First-principles data

formula, symmetry, case, theory, remark, result, experiment
MoPt2Au, No. 123, lattice parameters set to MoPt2Cu values, PBEsol, -, density of electronic states g(E) within roughly 0.2 eV on either side of the Fermi level 0.515 states/eV per atom; ⟨v_F⟩ 5.394 10⁵ m/s, -
CaNi2Al, No. 166, -, PBEsol, -, θ_D from elastic constants 365.7 K, -
Ta3Zr2CN4, No. 156, -, SevenNet-l3i5 (machine-learned potential), -, average volume per atom 11.6 Å^3/atom, -
WRh2Al, No. 123, -, TM, -, formation energy -0.60 eV per atom, -
CsMgAgTe2, No. 119, -, PET-OMat-S (machine-learned potential), -, lowest ω_opt(Γ) (< 0 if imaginary) 38.85 cm^-1, -
Mg4ZnCd3Hg4, No. 215, -, PET-OMAD-S (machine-learned potential), -, lowest ω_opt(Γ) (< 0 if imaginary) 10.80 cm^-1, -
Ag2CdSiSe4, No. 121, -, PBEsol, -, calculated bandgap 0.31 eV, -
MgSc2HfO6, R3, -, r²SCAN+rVV10, -, formation energy -3.68 eV per atom, -
LiCuP2, No. 12, -, PET-MAD-S 1.6 (machine-learned potential), -, G_H 22.34 GPa; E_Hill 56.48 GPa; Poisson's ratio (Voigt–Reuss–Hill average) 0.264; longitudinal sound speed in the polycrystalline material 4.756 km/s; transverse elastic wave velocity in the polycrystal 2.693 km/s; θ_D from elastic constants 341.2 K, -
YPtZnAl2, No. 107, -, PBEsol, -, density of electronic states g(E) within roughly 0.2 eV on either side of the Fermi level 0.492 states/eV per atom; G_H 38.69 GPa; E_Hill 103.5 GPa; elastic tensor component C11 141.3 GPa; elastic tensor component C12 74.92 GPa; elastic tensor component C13 93.74 GPa, -
In3PAsSb, No. 156, -, mTASK, doubtful: the gap is so narrow that the bands may be crossed or inverted, calculated lowest direct bandgap 0.031 eV, -
Mg2HfO4, No. 12, -, PET-OMAD-S (machine-learned potential), -, average volume per atom 12.7 Å^3/atom, -
WZrGe2, No. 187, -, PET-OMAD-S (machine-learned potential), doubtful: it relaxed to a cell whose proportions differ from the given one's by over 8%, elastic tensor component C44 125.3 GPa; Poisson's ratio (Voigt–Reuss–Hill average) 0.351; longitudinal sound speed in the polycrystalline material 4.424 km/s; transverse elastic wave velocity in the polycrystal 2.121 km/s; θ_D from elastic constants 273.8 K, -
WPtAgAl, No. 216, -, WC, -, formation energy 0.24 eV per atom, -
B2 PdCu, No. 221, 16 GPa, r2SCAN, without LO-TO splitting, maximum zone-center phonon frequency (no LO-TO splitting) 251 cm^-1, -
ZrMo3B4, No. 25, -, PBEsol, -, formation energy -0.63 eV per atom, -
wolframite-type magnesium molybdate, -, -, TASK, -, calculated bandgap 3.28 eV, "MgMoO4 (C2/m): band gap 4.97 eV (single crystal, optical absorption edge)"
AgHg2InSe4, No. 121, -, rev-vdW-DF2, without LO-TO splitting, maximum zone-center phonon frequency (no LO-TO splitting) 191 cm^-1, -
ordered Mg0.5Zn0.5SiP2, No. 8, -, PBEsol, -, compression modulus 80 GPa, -
Sc6TaSbO2, No. 225, -, HSE06, -, compression modulus 108 GPa, -
ordered NaTa0.5Nb2.5O8, No. 1, -, SevenNet-0 (machine-learned potential), -, G_H 46.15 GPa; E_Hill 117.9 GPa; Poisson's ratio (Voigt–Reuss–Hill average) 0.277; longitudinal sound speed in the polycrystalline material 5.417 km/s; transverse elastic wave velocity in the polycrystal 3.007 km/s; θ_D from elastic constants 425.8 K, -
α-tungstic oxide, No. 130, -, r2SCAN, -, calculated bandgap 1.53 eV, "WO3 (monoclinic, P21/c): band gap 2.8 eV"
YLuAl2O6, R-3, -, PBEsol, -, formation energy -3.22 eV per atom, -
H (hydrogen), No. 205, -, PBEsol+D3, -, lowest ω_opt(Γ) (< 0 if imaginary) 152.9 cm^-1, -
Nb2CrMn, No. 225, -, r2SCAN, -, average volume per atom 14.4 Å^3/atom, -
CsO3Cl, R3m, -, r2SCAN, -, lowest ω_opt(Γ) (< 0 if imaginary) 82.72 cm^-1, -
Ti3Au, P4/mmm, -, PBEsol+DMFT, -, largest long-lived d-shell local moment in the paramagnetic state 0.213 μB; largest instantaneous d-electron local moment 1.684 μB; effective mass enhancement 1.219, -
Pt9Al2Sn, No. 164, -, r2SCAN, -, elastic tensor component C33 374.9 GPa; elastic tensor component C44 85.27 GPa; Poisson's ratio (Voigt–Reuss–Hill average) 0.330; longitudinal sound speed in the polycrystalline material 4.547 km/s; transverse elastic wave velocity in the polycrystal 2.289 km/s; θ_D from elastic constants 308.2 K, -
AgY2, No. 123, -, LDA, -, density of electronic states g(E) within roughly 0.2 eV on either side of the Fermi level 0.963 states/eV per atom, -
ordered Ga0.5Al0.5As0.5Sb0.5, No. 156, 2 GPa, TPSSh, -, calculated bandgap 1.03 eV, -
KNa2As, No. 225, -, HSE06, -, calculated bandgap 1.22 eV, -
SrLaZn2Sb2, No. 164, -, PET-MAD-S 1.6 (machine-learned potential), -, elastic tensor component C44 35.39 GPa; Poisson's ratio (Voigt–Reuss–Hill average) 0.231; longitudinal sound speed in the polycrystalline material 3.827 km/s; transverse elastic wave velocity in the polycrystal 2.265 km/s; θ_D from elastic constants 247.8 K, -